Calculations on lithium arsenide (Li₃As) in Fm3̄m with HSE yield a calculated min. direct gap of 3.357 eV.

With LDA, we obtain for MgZnSe₂ in P4̄m2 a calculated min. direct gap of 1.868 eV.

Calculations on Rb₂LiAlF₆ in P3̄m1 (-3% (112̄0) biaxial strain) with GGA-PBEsol yield a calculated min. direct gap of 7.288 eV.

With DD-PBE0, we obtain for zinc aluminate spinel in Fd3̄m (-0.5% (001) biaxial strain) a calculated min. direct gap of 7.182 eV.

With vdW-DF3-opt1, we obtain for Zn₃S₂Te in R3m a calculated min. direct gap of 0.185 eV.

With WC, we obtain for Cs₂AgAuTiS₄ in C222 a calculated min. direct gap of 1.839 eV.

Calculations on Al₄As₂PSb in I4̄ with r²SCAN yield a calculated min. direct gap of 1.472 eV.

Calculations on bixbyite indium oxide (+3% (111) biaxial strain) with GGA-PBEsol yield a calculated min. direct gap of 0.855 eV. When unstrained In2O3 (bixbyite, Ia-3) is measured, the optical gap is 3.71 eV.

Calculations on Mg2SnO4 in Pbam (on the lattice of Cd2SnO4) with DD-r2SCANH yield a calculated min. direct gap of 5.143 eV.

With r2SCAN50, we obtain for Mg₂HfO₄ in C2/m (-0.75% (100) biaxial strain) a calculated min. direct gap of 8.804 eV.

With TPSSh, we obtain for MgZn₅Te₆ in P3m1 (+0.8% (101̄0) biaxial strain) a calculated min. direct gap of 2.017 eV.

With HSE12s, we obtain for krypton (Kr) in P6₃/mmc (pressurized to 3 GPa) a calculated min. direct gap of 9.101 eV. As measured, Kr (Fm-3m) at ambient pressure has a band gap of 11.6 eV (exciton series limit in absorption and reflection).

With GLLB-SC, we obtain for wurtzite GaP in P63mc (+0.8% uniaxial strain along [11-20]) a calculated min. direct gap of 2.145 eV. As measured, GaP (P63mc) has a band gap of 2.19 eV (nanostructure, film, 10 K, photoluminescence excitation).

With PBE0, we obtain for Sc₇InN₈ in P4/mmm a calculated min. direct gap of 1.746 eV.

Calculations on white P in P-1 (at 1 GPa) with HSE06+D3(BJ) yield a calculated min. direct gap of 3.037 eV. As measured, P (fibrous red phosphorus, P-1) at ambient pressure has a band gap of 1.9 eV.

With HISS+SOC, we obtain for CsLiZnTe2 in I-4m2 a calculated min. direct gap of 2.405 eV.

Calculations on BaSr2CaTe4 in Cmmm with LC-ωPBE yield a calculated min. direct gap of 6.723 eV.

With RS-DDH, we obtain for beta-gallium nitride a calculated min. direct gap of 3.059 eV. Experimentally, GaN (F-43m) has a band gap of 3.23 eV (β, 300 K, direct).

With r2SCANh+SOC, we obtain for HP-bismuth oxide in P31c a calculated min. direct gap of 2.687 eV. Measurements on Bi2O3 (β, tetragonal, P-421c) find a band gap of 2.58 eV.

With HLE16, we obtain for Tl₂HgSiSe₄ in I4̄2m a calculated min. direct gap of 1.876 eV.

Calculations on ZrSn₂SiO₈ in Cmm2 with HSE yield a calculated min. direct gap of 3.837 eV.

Calculations on CdZnTe₂ in P3m1 with evGW0@PBEsol yield a calculated min. direct gap of 1.549 eV.

Calculations on SnSi3 in P3m1 (-3% uniaxial strain along [0001], other dimensions held) with HSE yield a calculated min. direct gap of 0.532 eV.

With HSE06+D3(BJ), we obtain for ZrPtSSe₃ in Pm a calculated min. direct gap of 1.044 eV and a reciprocal of the direction-averaged inverse hole effective mass of 0.414 m0.

Calculations on YCuOS in R3̄m with HSE yield a calculated min. direct gap of 2.927 eV and a reciprocal of the direction-averaged inverse hole effective mass of 0.745 m0.

With DD-RSH-CAM, we obtain for lanthanum oxytelluride (La₂O₂Te) in I4/mmm (+0.75% strain applied along the [110] axis) a calculated min. direct gap of 3.240 eV.

Calculations on In4GaAl3As8 in I-4m2 with TASK yield a calculated min. direct gap of 1.484 eV.

With vdW-DF3-opt2, we obtain for Pb₃Sn₃S₄Se₂ in P3m1 (-1% strain applied along the [0001] axis) a calculated min. direct gap of 0.159 eV.

Calculations on K₂ThPbSeS₃ in Pm with HSE yield a calculated min. direct gap of 2.750 eV.

Calculations on tetragonal strontium hafnate in I4/mcm (+4.5% (100) biaxial strain) with GLLB-SC yield a calculated min. direct gap of 6.532 eV. In experiments on SrHfO3 (Pnma), the band gap is 6.1 eV (film, spectroscopic ellipsometry).

With DD-RSH-CAM, we obtain for NaLiZrSe₃ in C2/m (+1.6% (001) biaxial strain) a calculated min. direct gap of 2.565 eV.

Calculations on B₂AsN in P4̄m2 (+1.5% (001) biaxial strain, out-of-plane dimension fixed) with r2SCAN+D3(BJ)-ATM yield a calculated min. direct gap of 0.213 eV.